ordered Sn$_{0.5}$Si$_{0.5}$O$_{2}$ (space group F$\bar{4}$3m) by DSH -> calculated min. direct gap 8.498 eV
CSi$_{5}$ (space group R32), biaxial ε$_{∥}$ = +0.5%, (0001) plane by vdW-DF-cx -> calculated min. direct gap 0.977 eV
Kr (space group Fm$\bar{3}$m), biaxial ε$_{∥}$ = +3%, (111) plane by HSE06+D3 -> calculated min. direct gap 8.601 eV, reciprocal of the direction-averaged inverse hole effective mass 2.855 m_e; vs lab value: unstrained Kr (solid, Fm-3m): band gap = 11.61 eV
SrMg2As2O8 (space group R-3) by DFT (PBEsol) -> calculated min. direct gap 3.367 eV
CrS$_{2}$ (space group Fmm2) by HSE06+D3(BJ) -> calculated min. direct gap 1.349 eV
PbO$_{2}$ (space group I4$_{1}$/amd), biaxial ε$_{∥}$ = +1%, (100) plane by HSE06 hybrid DFT -> calculated min. direct gap 1.386 eV, strain energy E$_{s}$ 2.093 meV/atom, average in-plane normal stress (+ tensile, − compressive) 2.076 GPa
PbS$_{2}$ (space group P6$_{3}$mc), using the SnS$_{2}$ cell parameters by DFT-LDA (remark: doubtful: the gap is so narrow that the bands may be crossed or inverted) -> calculated min. direct gap 0.265 eV
C$_{3}$H$_{6}$N$_{6}$O$_{5}$ (space group P2$_{1}$/c), P = 3 GPa by DD-r2SCANH -> calculated min. direct gap 4.520 eV
C$_{5}$H$_{5}$N$_{3}$O (space group P$\bar{1}$), P = 2 GPa by rVV10 -> calculated min. direct gap 2.148 eV
ordered In$_{0.125}$Ga$_{0.875}$Se$_{0.625}$S$_{0.375}$ (space group P3m1), biaxial ε$_{∥}$ = -1.5%, (0001) plane by HSE06+D3 -> calculated min. direct gap 2.307 eV, strain energy E$_{s}$ 4.782 meV/atom, average in-plane normal stress (+ tensile, − compressive) -1.941 GPa
SnGe$_{11}$Si$_{2}$ (space group R3m) by r2SCAN meta-GGA (remark: doubtful: the gap is so narrow that the bands may be crossed or inverted) -> calculated min. direct gap 0.024 eV
WLiAgO$_{4}$ (space group I$\bar{4}$), using the NaLiWO$_{4}$ cell parameters by HSE06 hybrid DFT -> calculated min. direct gap 5.030 eV
CuC$_{2}$N$_{3}$ (space group Pnma), P = 4 GPa by r2SCAN meta-GGA -> calculated min. direct gap 2.572 eV
ZrAl$_{2}$MgO$_{6}$ (space group P$\bar{3}$m1) by DFT (PBEsol) -> calculated min. direct gap 1.865 eV
rutile MgF$_{2}$ (space group P4$_{2}$/mnm), biaxial ε$_{∥}$ = +3%, (110) plane by GW (G0W0 from PBEsol) -> calculated min. direct gap 11.04 eV; vs lab value: unstrained MgF2 (P42/mnm): band gap = 12.4 eV (reflectance)
InBiSe2 (space group R3m), +0.5% uniaxial strain along [1-100] by optB88-vdW (remark: doubtful: the k-points may have missed a band edge, or a crossing of bands) -> calculated min. direct gap 0.528 eV